{"formula": "Li3PS4", "sg": "I-42m", "case": "+2% uniaxial strain along [110], other dimensions held", "xc": "RPBE+D3", "remark": "doubtful", "average electron effective mass [m_0]": 1.33}
{"formula": "cotunnite-type calcium fluoride", "measured": "CaF2 (Fm-3m): smallest direct gap = 12.1 eV (far-UV reflectance)", "xc": "HSE06@PBE", "calculated minimum vertical band gap [eV]": 9.617}
{"formula": "ordered NiP₀.₅As₀.₅", "sg": "C2/m, monoclinic", "xc": "DFT-PBEsol", "distance from nickel to the closest atom in its first coordination shell [Å]": 2.245, "longest Ni–neighbour distance in the first coordination sphere [Å]": 2.609}
{"formula": "TaReS₂Te₂", "sg": "P3m1, trigonal", "case": "(0001) in-plane biaxial strain of -1.5%", "xc": "PBE+D3(BJ)", "mean atomic volume [Å³ per atom]": 20}
{"formula": "ordered Ge₀.₂₅Si₀.₇₅O₂", "sg": "C2/m, monoclinic", "case": "(100) in-plane biaxial strain of +1.5%", "xc": "PBE0@PBE", "calculated E_gap [eV]": 6.0}
{"formula": "Sr₂TiSnO₆", "sg": "I4/m, tetragonal", "case": "(001) in-plane biaxial strain of +0.5%", "xc": "DFT-PBEsol", "a [Å]": 5.613, "lattice parameter c [Å]": 8.002, "density [g/cm³]": 5.768, "nearest-neighbor distance averaged over all atoms [Å]": 2.095, "distance from oxygen to the closest atom in its first coordination shell [Å]": 1.950, "longest O–neighbour distance in the first coordination sphere [Å]": 2.060}
{"formula": "CdHgZnSe3", "sg": "Cm", "xc": "PET-OMAD-S (machine-learned potential)", "incompressibility [GPa]": 55}
{"formula": "ordered Ge₀.₁₂₅Si₀.₈₇₅", "sg": "R3, rhombohedral", "xc": "DFT-PBE", "near-Fermi-level density of states (DOS, window half-width ≈ 0.2 eV) [states/eV per atom]": 0.096}
{"formula": "MgZnIn4O8", "sg": "F-43m", "case": "-1% biaxial strain in the (001) plane", "xc": "DFT-PBE", "total energy per atom referenced to zero strain [meV per atom]": 1.725, "average in-plane stress (σxx + σyy)/2 (tensile > 0) [GPa]": -1.906}
{"formula": "NaCl-type cerium monoxide", "case": "(111) in-plane biaxial strain of -1.5%", "xc": "DFT-PBEsol", "remark": "doubtful", "near-Fermi-level density of states (DOS, window half-width ≈ 0.2 eV) [states/eV per atom]": 1.213}
{"formula": "InAlO₃", "sg": "R3̄c, rhombohedral", "xc": "MACE-MPA-0+D3(BJ) (machine-learned potential)", "elastic constant C44 [GPa]": 86.65, "VRH Poisson's ratio": 0.364, "aggregate compressional wave velocity VP [km s⁻¹]": 6.481, "isotropic aggregate VS [km s⁻¹]": 2.992, "Debye temperature ΘD from the average sound velocity [K]": 465.2}
{"formula": "Bi₂Sb₂As₃Br₃", "sg": "Cm, monoclinic", "xc": "PBE+D3(BJ)", "distance from bismuth to the closest atom in its first coordination shell [Å]": 2.794, "longest Bi–neighbour distance in the first coordination sphere [Å]": 2.977}